DFT results

crystal; space group; case; experiment; method; remark; result
BaMn2Sb2; I4/mmm; +3% uniaxial strain along [100], other dimensions held; unstrained BaMn2Sb2 (tetragonal ThCr2Si2-type, I4/mmm): ordered moment 3.83 μB (single crystal, for Mn, 6 K, single-crystal neutron diffraction); vdW-DF-C09; not the ground state; "D(E) averaged from about 0.2 eV below to about 0.2 eV above EF 0.852 states/eV per atom; degree of spin polarisation around EF -41.29 %; largest single-site spin moment (m_max) 3.495 μB"
Ca₂Y₂AgAuSe₂Te₄; No. 38; -; -; GGA-PBEsol; -; electron band mass 0.57 m_e
Rb2TlPO4; I-42m; -; -; HSE06+BSE; -; "lowest direct exciton binding energy 1.203 eV; first bright exciton energy EX 3.253 eV; refractive index at 589 nm including excitonic effects 1.947"
Pb₅SnTe₆; No. 164; -; -; GFN1-xTB (tight binding); -; "G_Hill 51.26 GPa; VRH-averaged elastic modulus E 131.0 GPa; stiffness matrix element C11 169.2 GPa; stiffness matrix element C12 35.75 GPa; stiffness matrix element C13 88.00 GPa; stiffness matrix element C33 120.9 GPa"
VB2; R-3m; on the lattice of CrB2; -; r²SCAN; without LO-TO splitting; highest-frequency Γ mode without LO–TO splitting 1041 cm⁻¹
HfNbAs; No. 129; -; -; GGA-PBEsol; -; calculated E_gap 0.00 eV
PbCdSn₂Se₄; No. 12; -; -; HISS+SOC; -; electron band mass 0.23 m_e
ordered Ga₀.₄Al₀.₆Bi; No. 119; -; -; r²SCAN; -; "crystallographic density Dx 6.523 g/cm^3; mean nearest-neighbor separation 2.755 Å; unit cell dimension a 4.511 Å; cell parameter along the c axis 31.65 Å; mean Bi-site bond distance (CN = 4) 2.756 Å"
Rb₅AuI₄; No. 139; (001)-plane biaxial strain: +0.5%; -; r²SCAN; -; "softest optical mode frequency at q = 0 (negative if unstable) 13.77 cm⁻¹; mean electronic dielectric constant ε∞ 2.781; direction-averaged n(0) 1.668; signed birefringence (nε − nω) -0.004"
ordered Sn₀.₃₇₅Ge₀.₂₅Si₀.₃₇₅; No. 156; 1 GPa; -; r²SCAN; -; "unit cell dimension a 4.124 Å; cell parameter along the c axis 13.88 Å; crystallographic density Dx 4.758 g/cm^3; mean nearest-neighbor separation 2.499 Å; shortest Ge nearest-neighbour distance 2.416 Å; largest Ge–ligand distance in the first coordination shell 2.656 Å"
Cs₂SeF₂Cl₄; No. 139; uniaxially strained by +2.25% along [110]; -; SG4; -; "mean electronic dielectric constant ε∞ 2.923; direction-averaged n(0) 1.710"
W₂Al; No. 164; -; -; RPA@r²SCAN; -; formation energy from the elements 0.01 eV/atom